Simulation summary

Within rVV10, orthorhombic C3H3BrO2 [Cmc2_1, orthorhombic] (at p = 4 GPa) is found to have a mean atomic volume of 10 Å^3/atom. Experiment gives C3H3BrO2 (Cmc21) at ambient pressure a volume of 12.60 Å³/atom (291 K, diffraction).
orthorhombic HgBrI [Cmc2_1, orthorhombic] was studied in HSE06+BSE, where its lowest direct exciton binding energy equals 0.698 eV, its lowest dipole-allowed exciton energy equals 2.824 eV, its photon energy at which the absorption coefficient reaches 10 μm⁻¹ equals 2.731 eV, its reflectivity at 589 nm equals 15.69 % and its index of refraction at 589 nm equals 2.312.